Computed values

At the r2SCAN level, monoclinic VNi5 (C2/m, monoclinic) shows a density ρ of 8.912 g cm⁻³, a ⟨d_NN⟩ of 2.447 Å, a lattice constant a of 7.887 Å, a lattice constant b of 3.456 Å, a length of lattice vector c of 4.979 Å and a conventional-cell β of 109.0 deg.
According to r2SCAN, tetragonal Ni2HfGe2 (I4/mmm, tetragonal) has a density of states within about 0.2 eV of the Fermi energy of 0.512 states/eV per atom.
At the LDA level, trigonal AlInSi2O6 (P312, trigonal) (remark: doubtful: the gap is so narrow that the bands may be inverted) shows an electron band mass of 0.73 m0.
At the PET-OMat-S (machine-learned potential) level, monoclinic In5GaP4Sb2 (Cm, monoclinic) (+0.8% biaxial strain in the (001) plane) shows a strain energy per atom of 1.038 meV per atom and an average of the two in-plane principal stresses (tension taken as positive) of 0.695 GPa.
According to PBEsol, tetragonal Mn2Mo3Pt2Ni3 (P4/mmm, tetragonal) (+1% biaxial strain in the (110) plane) (remark: doubtful: a reported test of magnetic order or of stability may not show what is said of it) has a total magnetic moment per atom of 0.76 Bohr magnetons per atom.
According to r2SCAN+D3(BJ), borazine (BNH2) (at 2 GPa) has an electron band mass of 1.33 m0.
At the r2SCAN level, V3Cr3Ge2 (Pmm2) (+1.5% shear strain between [010] and [001]) shows a ⟨d_NN⟩ of 2.372 Å, a minimum first-shell coordination distance d_min of V of 2.306 Å and a longest V bond length in the first coordination shell of 2.859 Å.
At the HSE06+D3 level, monoclinic C5H4O3 (P2_1/c, monoclinic) shows a volume per atom of 9.9 Å³/atom. When it is measured, the volume is 10.32 Å³/atom (293 K, diffraction).
According to r2SCAN-L, YPdGa (P-62m) (-2.4% biaxial strain in the (0001) plane, other dimensions held) has an average of the two in-plane principal stresses (tension taken as positive) of -6.067 GPa.
According to RS-DDH, rhombohedral NiO (R-3m, rhombohedral) (+1.5% uniaxial strain along [1-100]) (remark: doubtful: the step to a band edge, which was taken from another method's bands, may not hold here) has a calculated bandgap energy of 2.79 eV. As measured, unstrained NiO (R-3m) has a band gap of 3.5 eV (4 K, optical reflectivity).
According to PBEsol+DMFT, tetragonal Gd2Cu2S5 (P4_2/m, tetragonal) has a maximum dynamically screened moment of a d shell in the paramagnetic state of 0.036 μB, a max. d-shell μ_inst of 0.471 μB and a ratio of the quasiparticle effective mass to the band mass of 1.018.
According to r2SCAN, trigonal CoNi3SiGe (P3m1, trigonal) (at 6 GPa) has a density of states within about 0.2 eV of the Fermi energy of 0.542 states/eV per atom.
At the vdW-DF-C09 level, orthorhombic CsRbLi2Br4 (Imm2, orthorhombic) (+1.2% shear strain between [100] and [010]) shows a calculated bandgap energy of 4.32 eV.
At the r2SCAN level, rhombohedral AgCu2Al4 (R-3m, rhombohedral) shows a lattice constant a of 2.786 Å, a length of lattice vector c of 46.11 Å, a density ρ of 5.509 g cm⁻³, a ⟨d_NN⟩ of 2.643 Å, a minimum first-shell coordination distance d_min of Ag of 2.741 Å and a longest Ag bond length in the first coordination shell of 2.786 Å.
At the HSE12 level, Heusler AuAgZn2 shows a calculated bandgap energy of 0.00 eV.
According to evGW0@r2SCAN, Cd3HgSe4 (Pmm2) has a calculated bandgap energy of 0.80 eV.